DFT results

[HSEsol] K4NaAt5 (R-3m), (11-20) surface, 10.0 Å film: calculated E_g = 3.58 eV
[optPBE-vdW] Ti6CSb2 (P-62m), neutral point defect N_i, pure-element reservoirs, 27-atom supercell (remark: doubtful: it includes the strain energy of another functional's geometry): defect formation enthalpy ΔH_f = -1.63 eV
[HISS] TaFe (Pm-3m), (110) surface, 6.4 Å film: calculated E_g = 0.00 eV
[GGA-PBEsol] Sc3NiAu2 (P-3m1): DOS within ~0.4 eV of E_F = 0.782 states/eV per atom, G_VRH = 37.79 GPa, polycrystalline Young's modulus (Hill) = 102.3 GPa, elastic stiffness coefficient c11 = 172.8 GPa, elastic stiffness coefficient c12 = 95.36 GPa, elastic stiffness coefficient c13 = 88.06 GPa
[GGA-PBEsol] NaPoSe2 (I41/amd), (1 0 1) face, 10.7 Å thick film: surface energy = 0.25 J m-2
[GGA-PBEsol] AuPt2 (I4/mmm), (1 0 0) face, 4.2 Å thick film: DOS within ~0.2 eV of E_F = 1.649 states/eV per atom
[HSE12s] InZn2LaMg (I-4m2), neutral point defect Zn_Mg, calculated in a cell of 25 atoms: DOS within ~0.4 eV of E_F = 0.455 states/eV per atom
[r²SCAN] RbScGeCl6 (P312), neutral Cl vacancy, 27-atom cell, from the pure elements: defect formation enthalpy ΔH_f = 3.24 eV
[MS0] Ca3YHf2As6 (C2/m), (010) surface, 5.9 Å film (remark: doubtful: it includes the strain energy of another functional's geometry): surface energy = 1.20 J m-2
[r²SCAN] zinc-blende ZnS (F-43m), Bi substituting for S, 1 in 16: a = 5.444 Å, mean dopant-site bond length (CN = 4) = 2.601 Å, ΔV/V (per-atom volumes) = 3.103 %
[GGA-PBEsol] Al2In2ScN5 (Imm2), point defect Cd_Al, 1 in every 10 substituted: net spin magnetization integrated over the cell = 1 μB, largest local magnetic moment (spin contribution) = 0.276 μB
[r2SCAN+rVV10] VCsSSe2 (P-1), (0 1 0) face, 6.6 Å thick film (remark: doubtful: it includes the strain energy of another functional's geometry): surface energy = 0.34 J m-2
[r²SCAN] NbTiK2O6 (P4mm), neutral point defect V_K (site 1 of 2), pure-element reservoirs, 30-atom supercell: defect formation enthalpy ΔH_f = 5.00 eV
[r2SCAN+SOC] InTi3N (C2/m), (1 0 0) face, 4.4 Å thick film: surface energy = 1.62 J m-2
[MS-B86bl] NiZr3Hf3Sb2 (P31m), neutral point defect Zr_Hf, calculated in a cell of 27 atoms: DOS within ~0.4 eV of E_F = 0.727 states/eV per atom
[HSE06+D3(BJ)] Pt2TaS2Se4 (Cm), neutral point defect S_Se (site 3 of 4), pure-element reservoirs, 27-atom supercell (remark: doubtful: it includes the strain energy of another functional's geometry): defect formation enthalpy ΔH_f = -0.09 eV
[HSE] WNb2HfC3 (R3m), point defect Mo_Nb (3-fold site), 1 in every 14 substituted: DOS within ~0.4 eV of E_F = 0.207 states/eV per atom
[HSE06+D3] HgO (P3221), point defect Cd_Hg, 1 in every 12 substituted: calculated widest DOS gap near the Fermi level E_F = 2.245 eV, calculated electronic gap between occupied and empty levels = 2.245 eV; vs experiment: undoped HgO (Pnma): band gap 2.19 eV (powder, photoconductivity)
[r2SCAN+rVV10] Pd2Mg4Ca (P42/mnm): DOS within ~0.4 eV of E_F = 0.406 states/eV per atom
[LDA] AgC4N3 (Ima2), Ge substituting for N (site 1 of 2), 1 in 12 (remark: doubtful: it includes the strain energy of another functional's geometry): substitution energy E_sub = 2.95 eV
[r²SCAN] Nb5Si3 (Fmmm): DOS within ~0.4 eV of E_F = 0.391 states/eV per atom
[optB88-vdW] Ta2WAu (Ama2): DOS within ~0.4 eV of E_F = 1.071 states/eV per atom
[PET-OMat-S (machine-learned potential)] In3Rh2Ir (Cmmm): G_VRH = 50.39 GPa, polycrystalline Young's modulus (Hill) = 136.3 GPa, VRH Poisson's ratio = 0.353, longitudinal sound speed in the polycrystalline material = 4.289 km/s, shear sound speed (polycrystalline) = 2.045 km/s, Debye temperature from elastic constants = 266.1 K
[r2SCAN+SOC] ZnMgCaBa (F-43m), neutral point defect Ba_Ca, calculated in a cell of 32 atoms: DOS within ~0.4 eV of E_F = 0.808 states/eV per atom
[HSE] Al2Zn3Ag2 (C2/m), neutral point defect Zn_Ag, calculated in a cell of 28 atoms: DOS within ~0.4 eV of E_F = 0.274 states/eV per atom
[GGA-PBEsol] Cu7Au3 (C2/m): DOS within ~0.2 eV of E_F = 0.286 states/eV per atom, G_VRH = 49.54 GPa, polycrystalline Young's modulus (Hill) = 135.5 GPa, VRH Poisson's ratio = 0.368, longitudinal sound speed in the polycrystalline material = 4.250 km/s, shear sound speed (polycrystalline) = 1.944 km/s
[GGA-PBEsol] AlCrTi4N2 (P-6m2), (11-20) face, 5.9 Å thick film (remark: doubtful): DOS within ~0.2 eV of E_F = 0.800 states/eV per atom, spin polarization ratio near the Fermi energy = -11.43 %, largest local magnetic moment (spin contribution) = 1.152 μB
[GGA-PBEsol] ScNbSi (P4/nmm), neutral Nb vacancy, 24-atom cell, from the pure elements: defect formation enthalpy ΔH_f = 2.28 eV
[HSE] ZrNi12 (C2/m), Au substituting for Ni (12-fold site), 1 in 24 (remark: doubtful: it includes the strain energy of another functional's geometry): substitution energy E_sub = 0.19 eV
[r2SCAN+D3(BJ)-ATM] CdCs3Cl5 (I4/mcm), neutral point defect V_Cs (10-fold site), calculated in a cell of 36 atoms: calculated widest DOS gap near the Fermi level E_F = 4.704 eV, calculated electronic gap between occupied and empty levels = 0.000 eV
[r²SCAN] SrS2 (C2/c), neutral point defect V_Sr, calculated in a cell of 24 atoms (remark: doubtful: the moment doesn't fit the electron count, so bands are partly filled on this k-mesh): net spin magnetization integrated over the cell = 1.697 μB, largest local magnetic moment (spin contribution) = 0.116 μB
[PBEsol+SOC] CdPd2Dy2 (P4/mbm): DOS within ~0.2 eV of E_F = 3.256 states/eV per atom, largest local magnetic moment (spin contribution) = 4.530 μB, largest orbital moment magnitude on any atom = 3.268 μB